According to MACE-MPA-0 (machine-learned potential), Sn5Ge4Si (space group R3m, rhombohedral) (remark: without LO-TO splitting) has a top optical phonon of 285 cm-1.
According to DFT-r2SCAN, rutile GeO2 (space group P42/mnm, tetragonal) (strained +4.5% in shear between [001] and [110]) has an energy relative to the unstrained cell of 9.324 meV/atom and a shear stress of 7.138 GPa.
According to DFT-r2SCAN, MgLaPt2Zn2 (space group P-3m1) has a lowest optical phonon at the zone centre (negative if imaginary) of 61.36 cm⁻¹.
At the r2SCAN+D3(BJ) level, InLiCs2F6 (space group P-3m1, trigonal) shows a computed band gap of 6.59 eV.
According to BEEF-vdW, Mg2CdZn2O5 (space group R-3m) (+1.5% uniaxial strain along [1-100]) has a computed smallest direct gap of 1.424 eV.
At the DFT-HSE06 level, C54 TiGe2 ((100) biaxial strain, ε = -1%) shows a volume of 15.4 Å³/atom. In the lab, unstrained TiGe2 (Fddd) shows a volume of 15.97 Å³/atom (diffraction).
At the DFT-HSE06 level, Mg3Zn4Te7 (space group R3m) shows a computed smallest direct gap of 2.295 eV and a hole mass (harmonic mean over directions) of 0.447 m_e.
At the DFT-HSE06 level, YZnGa2 (space group P4/mmm) (remark: without LO-TO splitting) shows a top optical phonon of 212 cm-1.
According to MS-PBEl, Pd5InAs (space group P4/mmm) has an energy of formation of -0.54 eV/atom.
According to r2SCAN-L, rhombohedral BN (at p = 1.5 GPa) has a computed smallest direct gap of 4.958 eV. Experiment gives BN (hexagonal (layered), P63/mmc) a smallest direct gap of 6.42 eV (film, 300 K, photocurrent excitation spectroscopy).
At the DFT-r2SCAN level, orthorhombic MgGeN2 (space group Pna21, orthorhombic) shows a highest zone-centre vibration of the computed cell of 793.6 cm⁻¹.
According to DFT-PBEsol, B2Sc3N5 (space group R3m, rhombohedral) has a hole mass (harmonic mean over directions) of 4.866 m_e.